Computed values

r2SCAN+SOC predicts that Nb substituting for Cu in stannite Cu2ZnGeSe4 (space group I-42m) (1 in 8) (remark: doubtful: it includes the strain energy of another functional's geometry) has a substitution energy of 1.39 eV.
PBEsol gives a neutral platinum antisite on the ruthenium site (PtRu) in Pt5RuTi2 (space group Pbam) (supercell size: 32 atoms, reference: pure elements) an E_form of -0.54 eV.
PBEsol gives chromium replacing titanium (CrTi) in cubic TiC (1 out of 16) a density of states N(E) averaged over approximately EF ± 0.4 eV of 0.289 states/eV per atom.
HISS gives the (100) surface of IrF4 (space group Fdd2) (9.4 Å film) an electron affinity of 6.41 eV.
PBEsol gives gallium replacing tin (Ga_Sn) in SnV3Ta2 (space group P63/mmc) (Ga doping level: 25%) a density of states N(E) averaged over approximately EF ± 0.4 eV of 1.089 states/eV per atom.
LDA gives a neutral germanium antisite on the sulfur site (GeS) (site 1 of 3) in Ge8S3Te5 (space group Pm) (supercell size: 32 atoms, reference: pure elements) (remark: doubtful: it includes the strain energy of another functional's geometry) an E_form of 1.66 eV.
r2SCAN+D3(BJ) gives K-site Rb in monoclinic KCNSe (space group P2₁/c) (1/8 substitution) a substitution energy of -0.01 eV.
As measured, bulk AgSbTe2 (alloy, Fm-3m) has an optical gap of 0.38 eV (295 K, infrared diffuse reflectance onset). HSE06 predicts that a (010)-oriented AgSbTe2 surface (space group C2/m) (film 8.6 angstroms in thickness) has a calculated energy gap of 0.48 eV.
r2SCAN gives MgZn3O4 (space group Cmcm) an a of 7.795 Å, a lattice parameter b of 7.788 Å and a c lattice constant of 6.504 Å.
HISS+SOC predicts that a (101)-oriented Sc2As surface (space group P4/nmm) (film 13.9 angstroms in thickness) has a density of states N(E) averaged over approximately EF ± 0.2 eV of 0.579 states/eV per atom.
LDA predicts that YHBrI (space group P-3m1) (remark: doubtful: differences from other cells or methods may come from unequal k-meshes, smearings or other settings) has an effective mass of electrons of 0.83 m_0.
GAM gives barium replacing potassium (BaK) in InKH (space group R-3m) (1 out of 8) a calculated gap between the highest occupied and lowest unoccupied levels of 0.000 eV.
LDA predicts that a neutral gold-site vacancy (VAu) in AuPt (space group P4/nmm) (36-site supercell, μ_Au at the Au-rich limit) (remark: doubtful: it includes the strain energy of another functional's geometry) has an E_form of 1.92 eV.
r2SCAN+SOC gives a neutral aluminum-site vacancy (VAl) (site 1 of 3) in Al4CuPt3Ca2 (space group P-4m2) (supercell size: 30 atoms, reference: pure elements) (remark: doubtful: it includes the strain energy of another functional's geometry) an E_form of 2.38 eV.
PET-OMAD-S (machine-learned potential) predicts that a (100)-oriented K2S3 surface (space group Cmc21) (film 14.3 angstroms in thickness) has a surface energy γ of 0.25 J/m2.
MACE-MPA-0 (machine-learned potential) gives InFeHf2 (space group P4/mmm) (remark: without LO-TO splitting) a maximum zone-center phonon frequency (no LO-TO splitting) of 140 cm⁻¹.